monoclinic Fe<sub>6</sub>CoNiB<sub>8</sub> (iron cobalt nickel boride) (space group No. 5)
functional: MACE-MPA-0 (machine-learned potential)
volume: 7.8 Å³ per atom

orthorhombic intermetallic Th<sub>3</sub>Co<sub>3</sub>SnPb<sub>2</sub> (space group No. 38)
functional: DFT-r2SCAN
volume: 21.7 Å³ per atom

cubic As1 Ga4 N3 (space group No. 215)
functional: PET-MAD-S 1.6 (machine-learned potential)
volume: 13.9 Å³ per atom

hexagonal TaNbN<sub>2</sub> (tantalum niobium nitride) (space group No. 187)
functional: DFT-PBE
volume: 10.9 Å³ per atom

tetragonal B2 C1 La1 Rh2 (space group No. 139)
functional: PET-MAD-S 1.6 (machine-learned potential)
volume: 12.8 Å³ per atom

Al4NAs2P (space group Pmm2)
functional: DFT-r2SCAN
volume: 18.3 Å³ per atom

monoclinic Ta<sub>2</sub>TiVO<sub>8</sub> (tantalum titanium vanadium oxide) (space group No. 8)
functional: DFT-PBEsol
volume: 12.7 Å³ per atom

γ′-tetrairon mononitride
functional: r²SCAN+rVV10
volume: 10.9 Å³ per atom
measured: Fe4N (P-43m): volume = 10.89 Å³/atom (diffraction)

zinc-blende gallium monophosphide (space group No. 216)
functional: PET-OMAD-S (machine-learned potential)
volume: 20.1 Å³ per atom
measured: volume = 20.24 Å³/atom (diffraction)

fcc copper
functional: DFT (LDA)
volume: 11.0 Å³ per atom
measured: volume = 11.81 Å³/atom (diffraction)

InSe (space group R3m)
functional: PBE+D3(BJ)
volume: 29.0 Å³ per atom

MgMoO4 (space group Cmcm)
functional: SevenNet-l3i5 (machine-learned potential)
volume: 13.9 Å³ per atom
measured: MgMoO4 (C2/m): volume = 13.23 Å³/atom (293 K, diffraction)